Simulation summary

Calculations on boron subphosphide in R-3m, No. 166 with DFT (LDA) (remark: without LO-TO splitting) yield a highest Γ-point phonon frequency of 1069 1/cm.

With PET-OMat-S (machine-learned potential), we obtain for PdCoGeSi in Pmn2_1, No. 31 (remark: without LO-TO splitting) a highest Γ-point phonon frequency of 347 1/cm.

In the lab, ZnO (P63mc) shows a highest zone-centre phonon of 552 cm⁻¹ (the silent B1 mode, at 10 K, by inelastic neutron scattering, on a single crystal). With PET-MAD-S 1.6 (machine-learned potential), we obtain for wurtzite zinc monoxide in P6_3mc, No. 186 (remark: without LO-TO splitting) a highest Γ-point phonon frequency of 544 1/cm.

Calculations on WTiO4 in Cmmm with DFT-PBE (remark: without LO-TO splitting) yield a highest Γ-point phonon frequency of 655 1/cm.